Computed values

- PdNiGe2 (space group Pmn21), (100) surface, 3.5 Å film: PBEsol workfunction 4.9 eV
- AgAl3, (11-20) film, about 10 Å thick, with Mg for the outermost Ag: r²SCAN workfunction 3.8 eV
- α-Ti, (0001)-oriented surface, d_slab = 4.6 Å: PBEsol workfunction 3.8 eV; vs experimental value: work function 4.6 eV ((0001) face)
- ZrTiSi2 (space group P2_1/m, No. 11), (010)-oriented surface, d_slab = 3.7 Å: PBE workfunction 4.0 eV
- HgPb2Sn (space group Cm), (010) surface, 6.8 Å film: PBE workfunction 3.7 eV
- HfVO4 (space group Cmmm, No. 65), (100)-oriented surface, d_slab = 9.8 Å: LDA workfunction 6.4 eV
- CoNiGeSi3, (11-20)-oriented film, roughly 8 angstroms thick: PBE workfunction 4.9 eV
- Pd3Ni (space group C2/c), (001) surface, 4.4 Å film: LDA workfunction 5.6 eV
- In2Bi (space group P-6m2, No. 187), (11-20)-oriented surface, d_slab = 13.6 Å: PBEsol workfunction 3.9 eV
- PdNiGeSi (space group Pmn2_1, No. 31), (100)-oriented surface, d_slab = 6.7 Å: r²SCAN workfunction 4.6 eV
- AgCu2Sn, (100)-oriented film, thickness t ≈ 9 Å (ordered-cell indices): r²SCAN workfunction 4.5 eV
- Ge4Te3Se, Sb on the Te site (site 2 of 2) in a sheet, doped with 16.7% antimony: PBE (remark: doubtful) workfunction 4.3 eV
- GeSb2Te4 (space group R3m, No. 160), 2D form, 2-layer-thick film: LDA (remark: doubtful) workfunction 5.4 eV
- LiFeAs (space group P4/nmm, No. 129), (100)-oriented surface, d_slab = 3.7 Å: LDA (remark: doubtful) workfunction 4.4 eV
- Fe2Ni2AsP (space group R-3m, No. 166), (11-20)-oriented surface, d_slab = 7.4 Å: PBEsol workfunction 4.7 eV
- orthorhombic WTe2, 2D form, 1L: r²SCAN workfunction 4.6 eV; vs experimental value: WTe2 (Pmn21): work function 4.9 eV ((001) face, laser ARPES)
- Nb2W3S5Se5 (space group Cm, No. 8), 2D form, 2-layer-thick film: r²SCAN (remark: doubtful) workfunction 5.5 eV
- beta-WSi2, (11-20)-oriented surface, d_slab = 5.3 Å: LDA workfunction 4.9 eV; vs experimental value: WSi2 (I4/mmm): work function 4.7 eV (approximate mid-value of reported values)
- SrAlSi (space group P-6m2, No. 187), (11-20)-oriented surface, d_slab = 10.6 Å: PBEsol workfunction 3.7 eV
- Pt2STe (space group R3m), sheet, 1 layer: PBE (remark: doubtful) workfunction 4.6 eV
- Li2AgSn (space group Fm-3m, No. 225), (110)-oriented surface, d_slab = 4.5 Å: PBE workfunction 3.3 eV
- CoSb2Te4 (space group R-3m, No. 166), 2D form, 2-layer-thick film: optB88-vdW workfunction 4.1 eV
- Sb2Te3, Si on the Sb site in a sheet, doped with 5.56% silicon: PBE workfunction 4.9 eV
- TaTiAl8 (space group P2/m, No. 10), (110)-oriented surface, d_slab = 5.1 Å: r²SCAN workfunction 4.4 eV